RbSc(SeO₃)₂ (space group P6₃mc) | DFT-LDA | theoretical smallest direct gap: 4.14 eV [lab value: optical gap = 4.9 eV (298 K, UV-vis diffuse reflectance)]
Pb₃BiV₃O₁₂ (space group Cc), on the r2SCAN structure | PBEsol-1/2 | theoretical smallest direct gap: 3.51 eV
Bi6Cu3S10I (space group Pnma) | GGA-PBE | theoretical smallest direct gap: 0.54 eV
Cs3Sb2I9 (space group P-3m1), on the r2SCAN+rVV10 structure | B3LYP | theoretical smallest direct gap: 2.31 eV
Cu₂ZnSiS₄ (space group Pmn2₁) | revPBE+D3 | theoretical smallest direct gap: 1.61 eV [lab value: smallest direct gap = 3.39 eV (wurtz-stannite, single crystal, E perpendicular to c, extrapolated to 0 K, piezoreflectance)]
Na₂In₂GeS₆ (space group Cc), on the r2SCAN+rVV10 structure | CAM-B3LYP | theoretical smallest direct gap: 6.10 eV [lab value: band gap = 3.17 eV (powder, 298 K, UV-vis diffuse reflectance)]
BaIn₂O₄ (space group P2₁/c), on the r2SCAN structure | HISS | theoretical smallest direct gap: 3.55 eV [lab value: band gap = 2.8 eV (monoclinic, powder, diffuse reflectance)]
Ga₂Sn₂S₅ (space group Pna2₁) | revPBE | theoretical smallest direct gap: 2.03 eV
NaBH₄ (space group P4₂/nmc) | BLYP | theoretical smallest direct gap: 6.52 eV
olivine LiFePO₄ | optB88-vdW | theoretical smallest direct gap: 0.51 eV
BaAl₄Se₇ (space group Pc), on the r2SCAN+rVV10 structure | DD-RSH-CAM with spin-orbit coupling | theoretical smallest direct gap: 3.87 eV
orthorhombic Sb2Se3 (space group Pnma), on the r2SCAN+rVV10 structure | G0W0@r2SCAN, plus r2SCAN's shift by spin-orbit coupling | theoretical smallest direct gap: 1.39 eV [lab value: smallest direct gap = 1.22 eV]
geikielite (MgTiO₃) (space group R3̄) | B3LYP | theoretical smallest direct gap: 5.57 eV [lab value: band gap = 3.7 eV (298 K)]
stannite Cu₂CdSnSe₄ (space group I4̄2m), on the r2SCAN structure | HSE06 with spin-orbit coupling | theoretical smallest direct gap: 0.54 eV [lab value: band gap = 0.96 eV (tetragonal)]
orthorhombic perovskite AgNbO₃ (space group Pbcm) | HSE06+D3 | theoretical smallest direct gap: 3.22 eV [lab value: band gap = 2.8 eV (polycrystal, UV-vis absorption)]
zinc blende MgS | vdW-DF2 | theoretical smallest direct gap: 3.28 eV
Cs2ZnGe3S8 (space group P21/c) | r2SCAN+D3 (remark: it relaxed far from the starting structure) | theoretical smallest direct gap: 2.52 eV
alpha-CsCl (space group Pm3̄m), on the r2SCAN+rVV10 structure | LC-ωPBE | theoretical smallest direct gap: 12.06 eV [lab value: band gap = 8.3 eV]
K₃Cu₃Th₂S₇ (space group Cmcm) | PBE0 | theoretical smallest direct gap: 3.14 eV [lab value: optical gap = 2.49 eV (at an unstated temperature, by optical spectroscopy)]
In₂BP₃O₁₂ (space group P6₃/m), on the r2SCAN structure | HISS | theoretical smallest direct gap: 7.19 eV
ZnSb₂O₆ (space group P4₂/mnm) | HSE06, corrected for spin-orbit coupling | theoretical smallest direct gap: 2.86 eV [lab value: band gap = 3.31 eV (single crystal, 295 K, UV-vis absorption edge)]
α-MnS, on the r2SCAN structure | GLLB-SC | theoretical smallest direct gap: 4.28 eV
orthorhombic BaBr₂, on the r2SCAN+rVV10 structure | an optimally tuned hybrid with spin-orbit coupling | theoretical smallest direct gap: 6.69 eV
Bi₃O₄Cl (space group C2/c) | GGA-PBE | theoretical smallest direct gap: 2.52 eV
hexagonal La₂O₂S (space group P3̄m1), on the r2SCAN structure | PBE0 | theoretical smallest direct gap: 5.13 eV
zinc blende InSb (space group F4̄3m), on the r2SCAN+rVV10 structure | CAM-B3LYP | theoretical smallest direct gap: 2.31 eV [lab value: band gap = 0.17 eV (sphalerite, 300 K, direct)]
CsYHgSe3 (space group Cmcm), on the r2SCAN+rVV10 structure | evGW0 | theoretical smallest direct gap: 2.97 eV [lab value: band gap = 2.54 eV (orthorhombic, single crystal, (001) face, measured on (001) crystal face)]
AgTe (space group Pnma), on the r2SCAN+rVV10 structure | r2SCAN0 | theoretical smallest direct gap: 1.61 eV [lab value: band gap = 0.73 eV (orthorhombic)]
rock salt CaO, on the r2SCAN structure | G0W0@r2SCAN | theoretical smallest direct gap: 6.90 eV [lab value: smallest direct gap = 6.88 eV (NaCl type, single crystal, 2 K, direct gap at X point)]
ThOS (space group P4/nmm) | HSEsol | theoretical smallest direct gap: 1.83 eV [lab value: band gap = 2.22 eV (single crystal, single-crystal optical absorption)]
SbTeI (space group C2/m) | r2SCAN0 | theoretical smallest direct gap: 2.44 eV
Tl₂TeI₆ (space group P2₁/c) | PBE0 | theoretical smallest direct gap: 3.12 eV [lab value: optical gap = 1.47 eV (optical)]